Simulation summary

Within HSE, In substituting for Si in Zn2SiO4-V (Imma) (1 in 4) (remark: doubtful: a hybrid seldom loses a moment, so this one has probably kept a false state from its start) is found to have a computed maximum gap around the Fermi energy of 2.917 eV, a computed energy separation between the highest filled and lowest empty states of 0.000 eV, a total magnetic moment per cell of 0.000 Bohr magnetons and a maximum spin magnetic moment on a single atom of 0.201 Bohr magnetons. In the lab, undoped Zn2SiO4 (willemite, R-3) shows a band gap of 5.4 eV.
Within HSE, a neutral Al vacancy (next to 2 As and 2 Sb) in Al4As3Sb (I212121) (32-atom cell) is found to have a computed maximum gap around the Fermi energy of 0.873 eV and a computed energy separation between the highest filled and lowest empty states of 0.000 eV.
Within DD-RSH-CAM, As at the C position in rhombohedral silver fulminate (AgNCO) (1 out of 6) is found to have a computed maximum gap around the Fermi energy of 3.273 eV, a computed energy separation between the highest filled and lowest empty states of 3.273 eV, a total magnetic moment per cell of 1 Bohr magnetons and a maximum spin magnetic moment on a single atom of 0.410 Bohr magnetons.
Ir at the vanadium position in scheelite-type lutetium orthovanadate (1 out of 4) was studied in HSE, where its computed maximum gap around the Fermi energy equals 1.845 eV, its computed energy separation between the highest filled and lowest empty states equals 1.845 eV, its total magnetic moment per cell equals 2 Bohr magnetons and its maximum spin magnetic moment on a single atom equals 1.158 Bohr magnetons. Experimentally, undoped LuVO4 (I41/amd) has a band gap of 3.79 eV (normal-incidence reflectance maximum).
ZnInF5 (C2/c) was studied in GGA-PBEsol, where its computed maximum gap around the Fermi energy equals 3.015 eV and its computed energy separation between the highest filled and lowest empty states equals 3.015 eV.
Within GGA-PBEsol, As at the O position (site 7 of 7) in Zn$_{3}$Mo$_{2}$O$_{9}$ (P2$_{1}$/m) (1 out of 18) (remark: doubtful) is found to have a computed maximum gap around the Fermi energy of 1.299 eV.
Within HSE, Ga substituting for Al (next to 2 P and 2 Sb) in Al3PAsSb (C2221) (1 in 12) is found to have a computed maximum gap around the Fermi energy of 1.848 eV and a computed energy separation between the highest filled and lowest empty states of 1.848 eV.
Within r2SCAN+D4, a neutral Cd vacancy (next to 2 S and 2 Te) in ordered CdS$_{0.25}$Te$_{0.75}$ (P$\bar{4}$m2) (32 atoms per supercell) is found to have a computed maximum gap around the Fermi energy of 1.202 eV and a computed energy separation between the highest filled and lowest empty states of 0.000 eV.
Zr at the Sn position in rutile stannic oxide (1 out of 16) was studied in DD-r2SCANH, where its computed maximum gap around the Fermi energy equals 4.297 eV and its computed energy separation between the highest filled and lowest empty states equals 4.297 eV. When undoped SnO2 (rutile, P42/mnm) is measured, the band gap is 3.59 eV.
Within HSE, hexagonal tungsten(VI) oxide (P6$_{3}$/mcm) is found to have a computed maximum gap around the Fermi energy of 2.355 eV and a computed energy separation between the highest filled and lowest empty states of 2.355 eV. Experiment gives WO3 (P21/c) a band gap of 2.6 eV.
Within HSE, Te substituting for Sb (site 3 of 4) in In3AlAs2Sb2 (Cm) (1 in 8) is found to have a computed maximum gap around the Fermi energy of 0.258 eV and a computed energy separation between the highest filled and lowest empty states of 0.000 eV.
A neutral Br-on-Pd antisite in Tl$_{2}$PdBr$_{4}$ (P4/mmm) (28 atoms per supercell) was studied in r2SCAN+rVV10, where its computed maximum gap around the Fermi energy equals 0.868 eV and its computed energy separation between the highest filled and lowest empty states equals 0.000 eV.
Within B1WC, indium vanadate-V is found to have a computed maximum gap around the Fermi energy of 2.940 eV and a computed energy separation between the highest filled and lowest empty states of 2.940 eV.
Ga at the Fe position in Ba$_{3}$FeO$_{4}$ (R$\bar{3}$c) (1 out of 4) was studied in HSE, where its computed maximum gap around the Fermi energy equals 2.245 eV, its computed energy separation between the highest filled and lowest empty states equals 0.000 eV and its maximum spin magnetic moment on a single atom equals 3.512 Bohr magnetons.
Within HSE, Br at the Se position in HfPtS$_{2}$Se$_{2}$ (P$\bar{3}$m1) (1 out of 8) is found to have a computed maximum gap around the Fermi energy of 0.916 eV, a computed energy separation between the highest filled and lowest empty states of 0.000 eV and a maximum spin magnetic moment on a single atom of 0.119 Bohr magnetons.
A neutral Br vacancy (1-fold site) in niobium(V) oxybromide (P$\bar{4}$2$_{1}$m) (40 atoms per supercell) was studied in GW (G₀W₀@r2SCAN), where its computed maximum gap around the Fermi energy equals 1.897 eV and its computed energy separation between the highest filled and lowest empty states equals 1.641 eV.
Within r²SCAN, Ga substituting for Zn in chalcopyrite ZnSiAs2 (I-42d) (1 in 8) is found to have a computed maximum gap around the Fermi energy of 1.117 eV and a computed energy separation between the highest filled and lowest empty states of 0.000 eV. When undoped ZnSiAs2 (chalcopyrite, I-42d) is measured, the band gap is 1.7 eV (298 K).
Within HSE, Al$_{4}$N$_{3}$P (Cmc2$_{1}$) is found to have a computed maximum gap around the Fermi energy of 2.805 eV and a computed energy separation between the highest filled and lowest empty states of 2.805 eV.
Sn at the In position (site 1 of 3) in In$_{5}$Ga$_{2}$N$_{7}$ (I$\bar{4}$m2) (10% Sn doping) was studied in HSE, where its computed maximum gap around the Fermi energy equals 0.505 eV and its computed energy separation between the highest filled and lowest empty states equals 0.000 eV.
Within DD-r2SCANH, a neutral As-on-P antisite (site 4 of 4) in InAl7P4As4 (Pm) (32-atom cell) is found to have a computed maximum gap around the Fermi energy of 2.544 eV and a computed energy separation between the highest filled and lowest empty states of 2.544 eV.
Within AM05, Pb at the Na position in RbNa$_{2}$AuO$_{2}$ (Pnnm) (1 out of 16) is found to have a computed maximum gap around the Fermi energy of 1.238 eV and a computed energy separation between the highest filled and lowest empty states of 0.291 eV.
S substituting for O (site 3 of 4) in MgZn3O4 (Pmc21) (1 in 16) was studied in HSE, where its computed maximum gap around the Fermi energy equals 2.506 eV and its computed energy separation between the highest filled and lowest empty states equals 2.506 eV. Measurements on MgZn3O4 (alloy, P63mc) find a band gap of 3.83 eV (film, optical absorption).
Within TASK, ordered Cd$_{0.875}$Zn$_{0.125}$S (Imm2) is found to have a computed maximum gap around the Fermi energy of 1.254 eV and a computed energy separation between the highest filled and lowest empty states of 1.254 eV.
S at the O position (site 5 of 5) in silicon dioxide (Cmc2$_{1}$) (3.12% S doping) was studied in HSE, where its computed maximum gap around the Fermi energy equals 6.051 eV and its computed energy separation between the highest filled and lowest empty states equals 6.051 eV. Measurements on undoped SiO2 (quartz, P3121) find a band gap of 9.0 eV (approximate).